Calculated properties

We ran r2SCAN meta-GGA on Cl6 In1 K2 Tl3 [C2] (lattice parameters set to K2Tl3InBr6 values) (remark: without LO-TO splitting) and found that its ω_max(Γ) is 133 cm^-1.

When Cd5 S6 Zn1 [P3m1] is calculated with r2SCAN meta-GGA (remark: without LO-TO splitting), the ω_max(Γ) is 326 cm^-1.

We ran r2SCAN meta-GGA on Cd3Hg2STe4 [R3m] (remark: without LO-TO splitting) and found that its ω_max(Γ) is 245 cm^-1.

We ran DFT (PBEsol) on C1 Hf1 Te1 Zr1 [P-6m2] (remark: without LO-TO splitting) and found that its ω_max(Γ) is 543 cm^-1.

We ran r2SCAN meta-GGA on ordered Hf0.5Ti0.5Au [P4mm] ((001)-plane biaxial strain: -1.5%) (remark: without LO-TO splitting) and found that its ω_max(Γ) is 256 cm^-1.

We ran DFT (PBEsol) on Ga2AlN2As [P3m1] (at 4 GPa) (remark: without LO-TO splitting) and found that its ω_max(Γ) is 698 cm^-1.

We ran MACE-MPA-0 (machine-learned potential) on dicopper tin trisulfide [Imm2] ((001)-plane biaxial strain: -2%) (remark: without LO-TO splitting) and found that its ω_max(Γ) is 335 cm^-1.

We ran r2SCAN meta-GGA on As1 Cd1 Cl6 Tl1 [P312] (remark: without LO-TO splitting) and found that its ω_max(Γ) is 256 cm^-1.

When B1 Ca1 Mg2 N3 [P6_3/mmc] ((0001)-plane biaxial strain: -1.5%) is calculated with SOGGA (remark: without LO-TO splitting), the ω_max(Γ) is 1727 cm^-1.

When Ag1 Sn2 [Fm-3m] ((111)-plane biaxial strain: -0.8%) is calculated with vdW-DF (remark: without LO-TO splitting), the ω_max(Γ) is 110 cm^-1.

We ran optPBE-vdW on ordered W0.5Mo0.5Pt [Pmmm] (remark: without LO-TO splitting) and found that its ω_max(Γ) is 191 cm^-1.

We ran HSE06 hybrid DFT on Co2CdGe2 [P-3m1] (remark: without LO-TO splitting) and found that its ω_max(Γ) is 315 cm^-1.

As measured, unstrained InAs (F-43m) has a highest zone-centre phonon of 215 cm⁻¹ (polycrystal, far-infrared reflectivity). We ran optB88-vdW on B1 indium(III) arsenide (under uniaxial strain of -4.5% in the [110] direction, other dimensions fixed) (remark: without LO-TO splitting) and found that its ω_max(Γ) is 139 cm^-1.

We ran DFT (PBEsol) on Al5 Ni1 [P-3m1] (remark: without LO-TO splitting) and found that its ω_max(Γ) is 340 cm^-1.

We ran r2SCAN meta-GGA on ordered In0.4Ga0.6Sb [R3m] (remark: without LO-TO splitting) and found that its ω_max(Γ) is 217 cm^-1.

We ran r2SCAN meta-GGA on Mo1 Pt3 [I4/mmm] (remark: without LO-TO splitting) and found that its ω_max(Γ) is 180 cm^-1.

When ditungsten nitride [P6_3/mmc] ((0001)-plane biaxial strain: -0.8%) is calculated with HSE06 hybrid DFT (remark: without LO-TO splitting), the ω_max(Γ) is 610 cm^-1.

When Cd3HgSeTe3 [R3m] is calculated with HISS (remark: without LO-TO splitting), the ω_max(Γ) is 176 cm^-1.

When CaF2-type platinum dialuminide (under uniaxial strain of +2.4% in the [111] direction) is calculated with DFT (PBEsol) (remark: without LO-TO splitting), the ω_max(Γ) is 296 cm^-1.

Experimentally, AlB2 (P6/mmm) has a highest zone-centre phonon of 980 cm⁻¹ (hexagonal AlB2-type, Raman scattering). We ran HISS on aluminum diboride [P6/mmm] (remark: without LO-TO splitting) and found that its ω_max(Γ) is 1041 cm^-1.

We ran DFT (PBEsol) on Bi1 K1 S1 Se1 [R3m] (remark: without LO-TO splitting) and found that its ω_max(Γ) is 224 cm^-1.

Measurements on O6 Ru2 Sr1 (P-31m) find a highest zone-centre phonon of 632.5 cm⁻¹ (layered hexagonal, Ru honeycomb, powder, 300 K, polarized Raman). We ran optB88-vdW on O6 Ru2 Sr1 [P-31m] (remark: doubtful: the differences between the cells may be largely numerical noise or rounding; without LO-TO splitting) and found that its ω_max(Γ) is 639 cm^-1.

We ran PET-OMat-S (machine-learned potential) on Cu1 Ga7 [Fm-3m] (remark: without LO-TO splitting) and found that its ω_max(Γ) is 160 cm^-1.

We ran r2SCAN meta-GGA on Ge2 Ni1 Ru1 Sr1 [I-4m2] ((001)-plane biaxial strain: -1.5%) (remark: without LO-TO splitting) and found that its ω_max(Γ) is 294 cm^-1.